{"formula": "tetragonal LaAuSb₂", "sg": "P4/nmm", "observed": "volume = 25.66 Å³/atom (diffraction)", "xc": "PBEsol, at 300 K with vibrations, on the crystal relaxed again in that", "atomic volume [Å³ per atom]": 25.7}